First-principles data

DFT-PBEsol gives orthorhombic Pb₂ZrGeO₆ (space group Amm2) an average electron effective mass of 0.59 mₑ.
DFT-PBEsol predicts that orthorhombic Hf₂PtGa (space group Pmmm) has a N(E) within ~0.4 eV of E_F of 0.831 states/eV per atom.
PBE0@PBE gives tetragonal ZrSn₃O₈ (space group I4̄2m) a theoretical band gap of 4.08 eV.
SevenNet-0 (machine-learned potential) gives hexagonal Ti₂P (space group P6̄2m) an E_form of -1.15 eV/atom.
DFT-PBE gives orthorhombic In₃PAs₂ (space group Imm2) a softest optical mode frequency at q = 0 (negative if unstable) of 52.97 cm-1.
PET-OMAD-S (machine-learned potential) gives rhombohedral ordered Cd₀.₅Hg₀.₅S₀.₅Te₀.₅ (space group R3m) an elastic stiffness coefficient c44 of 9.47 GPa, a Poisson's ratio ν_H in the Hill approximation of 0.373, a polycrystalline longitudinal elastic wave velocity v_l of 3.078 km/s, a speed of sound (shear waves, polycrystal) of 1.384 km/s and a Debye temperature (elastic) of 150.2 K.
DFT-PBE gives B1 LaSe a mean atomic volume of 28.4 Å^3/atom. Experimentally, it has a volume of 27.82 Å³/atom (diffraction).
PBE+D3(BJ) gives mitrofanovite Pt₃Te₄ (+1% isotropic strain within the (0001) plane) a N(E) within ~0.2 eV of E_F of 0.330 states/eV per atom, an elastic strain energy of 2.428 meV per atom and a mean in-plane stress (negative in compression) of 1.697 GPa.
DFT-PBE gives tetragonal LiFePO₄ (space group I4̄) (alternating spin-up and spin-down (001) planes) a mean atomic volume of 12.4 Å^3/atom. In the lab, LiFePO4 (Pnma) shows a volume of 10.40 Å³/atom (293 K, diffraction).
PBEsol+D3 predicts that monoclinic GeO₂ (space group C2/c) has an average electron effective mass of 0.51 mₑ.
SevenNet-l3i5 (machine-learned potential) gives trigonal TaWC (space group P3m1) a mean atomic volume of 13.5 Å^3/atom.
DFT (LDA) predicts that monoclinic PdCrO₂ (space group C2/m) (uniaxial [010] strain of +1.5%) has a mean atomic volume of 10.4 Å^3/atom.